WTiSi3C5 (space group P3m1) by r²SCAN => atomic volume 11.4 A^3/atom
Ba$_{2}$LuAsO$_{6}$ (space group No. 225) by PBEsol => ε(0) 20.5
Mg2Sn2P3As (space group C2), +1.5% biaxial strain in the (001) plane by PBEsol => E$_{strain}$ 3.125 meV/atom, average in-plane normal stress (+ tensile, − compressive) 1.301 GPa
Pb3CdTe4 (space group Cmmm) by r²SCAN => ΔH$_{f}$ -0.47 eV/atom
Sc$_{2}$YAlO$_{6}$ (space group No. 148) by mTASK => harmonic mean of the directional hole effective masses 1.570 m_e
MgIr$_{2}$Sn$_{2}$ (space group No. 164), -1.5% isotropic strain within the (11$\bar{2}$0) plane by r²SCAN => atomic volume 18.5 A^3/atom
Nb$_{3}$Ru$_{6}$In$_{2}$Ga (space group No. 71) by r²SCAN => ΔH$_{f}$ -0.44 eV/atom
Mg3BN3 (space group P4/mmm), +1% uniaxial strain along [001] by r²SCAN => E$_{strain}$ 0.824 meV/atom, σ (uniaxial, tension positive) 2.663 GPa
MgTi2B6 (space group P6/mmm) by HSE06 => frequency of the lowest Γ-point optical mode (negative values denote imaginary frequencies) 300.2 cm-1
MgMn$_{2}$O$_{8}$ (space group No. 164) by rVV10 => atomic volume 13.8 A^3/atom
zinc-blende CdS, +2% strain applied along the [001] axis by vdW-DF-cx => atomic volume 25.0 A^3/atom; vs experiment: unstrained CdS (F-43m): volume 24.81 Å³/atom (diffraction)
MgHf2Au3 (space group P4/mmm), at 10 GPa by HSE06 => frequency of the lowest Γ-point optical mode (negative values denote imaginary frequencies) 62.11 cm-1
Cu$_{2}$S (space group No. 224) by PBEsol (remark: without LO-TO splitting) => highest optical phonon frequency at Γ 448 cm-1
InGa$_{2}$Zn (space group No. 166) by PBEsol => DOS near E$_{F}$ (about ±0.2 eV) 0.360 states/eV per atom, average v$_{F}$ 13.32 10⁵ m/s, Voigt–Reuss–Hill shear modulus 13.41 GPa, aggregate Young's modulus Y (VRH) 37.25 GPa, C$_{11}$ 67.07 GPa, C$_{12}$ 44.11 GPa
SrCa$_{2}$As$_{2}$ (space group No. 164) by PBEsol => C$_{13}$ 28.74 GPa, C$_{33}$ 44.17 GPa, C$_{44}$ 32.45 GPa, Poisson's ratio (Voigt–Reuss–Hill average) 0.268, longitudinal sound velocity v$_{l}$ (polycrystalline) 4.387 km/s, isotropic aggregate V$_{S}$ 2.469 km/s
Ba2LaNbO6 (space group I4/m), -0.8% uniaxial strain along [100] by PBEsol => frequency of the lowest Γ-point optical mode (negative values denote imaginary frequencies) -54.72 cm-1